Simulation summary

trigonal Cu$_2$AlGaO$_4$ (#164) by PW91 → electron effective mass 0.52 m_e
rhombohedral Ga$_8$P$_5$N$_2$Sb (#160) by PW91 → volume 19.9 Å³/atom
orthorhombic Hf$_3$VN$_4$ (#44) by LDA → density of states within about 0.2 eV of the Fermi level 0.407 states/eV per atom
tetragonal Sr$_2$CuCl$_4$I$_2$ (#139), pressure: 4.5 GPa by LDA → density of states within about 0.2 eV of the Fermi level 0.259 states/eV per atom
rhombohedral YNb (#166) by r2SCAN → volume 23.5 Å³/atom
tetragonal ZnGeO$_2$ (#129) by PW91 → density of states within about 0.2 eV of the Fermi level 0.145 states/eV per atom
trigonal Hf$_2$S$_2$SeTe (#156) by rev-vdW-DF2 → density 7.095 g/cm³, mean distance to the nearest neighbour 2.635 Å, lattice constant a 3.617 Å, lattice constant c 12.97 Å, mean distance from the Hf site to its 6 nearest neighbours 2.681 Å
HfZrS4 (I-4m2) by PBEsol → lowest optical phonon at the zone centre (negative if imaginary) 30.71 cm⁻¹
CdZnS2 (P3m1) by PBE+D3(BJ) → shear modulus (Hill average) 23.25 GPa, Young's modulus (Hill average) 62.74 GPa, elastic constant C11 96.97 GPa, elastic constant C12 55.62 GPa, elastic constant C13 48.86 GPa
TiSSe, 2D form by PET-OMat-S (machine-learned potential) (remark: without LO-TO splitting) → highest zone-center phonon 361 cm-1
orthorhombic ordered Sn$_{0.5}$Si$_{0.5}$O$_2$ (#65), +1% [100] uniaxial strain by LDA → energy relative to the unstrained cell 1.237 meV/atom, uniaxial stress, positive in tension 4.236 GPa
hexagonal LaTe (#194) by PBE → density of states within about 0.2 eV of the Fermi level 0.754 states/eV per atom
rock-salt RbCl (#225) by r2SCAN (remark: without LO-TO splitting) → highest zone-center phonon 118 cm-1 [experimental value: RbCl (Fm-3m): highest zone-centre phonon = 118 cm⁻¹ (film, far-infrared transmission)]
orthorhombic WTeO$_6$ (#51) by r2SCAN+rVV10 (remark: doubtful) → density of states within about 0.4 eV of the Fermi level 0.111 states/eV per atom
hexagonal NbWS$_4$ (#187) by LAK → density of states within about 0.2 eV of the Fermi level 0.420 states/eV per atom
orthorhombic ordered WGe$_{0.6}$Si$_{1.4}$ (#42) by AM05 (remark: doubtful: it includes the strain energy of another functional's geometry) → formation energy -0.32 eV/atom